compound  symmetry  system  method  remark  result  measured
RbCl  Pm-3m  -  PBEsol+SOC  -  electron effective mass m* 0.36 m0  RbCl (Fm-3m): electron mass 1 m_e (polaron mass, low magnetic field, approximate, cyclotron resonance)
InLi₂Sb  P4/mmm, tetragonal  +1.6% equibiaxial strain in (001)  PBE+D3(BJ)  -  D(E) averaged from about 0.2 eV below to about 0.2 eV above EF 0.291 states/eV per atom  -
rutile GeO2  P42/mnm  +1.6% biaxial strain in the (001) plane  GGA-PBE  -  min. optical phonon freq. at Γ (imag. as negative) 157.2 1/cm  -
In₈Te₃Se₃S₂  P3m1, trigonal  -  rVV10  -  calculated energy gap 0.0 eV  -
Ge₂Bi₂Te₅  R3m, rhombohedral  -  rev-vdW-DF2  doubtful: the gap is so narrow that the bands may be inverted  electron effective mass m* 0.19 m0  -
GaInO₃  P6₃/mmc, hexagonal  -  vdW-DF2  -  volume per atom 13 Å3/atom  volume 11.42 Å³/atom (diffraction)
Hf2Zr3Ti3N8  P2/m  -4.5% biaxial strain in the (001) plane, other dimensions held  vdW-DF-cx  -  D(E) averaged from about 0.4 eV below to about 0.4 eV above EF 0.308 states/eV per atom; strain energy per atom 115.0 meV atom⁻¹; ⟨σ∥⟩ (tension positive) -42.71 GPa  -
alpha-Sn  -  -  r2SCAN+D3(BJ)  -  calculated energy gap 0.0 eV  band gap 0.0 eV (α (gray tin), zero-gap)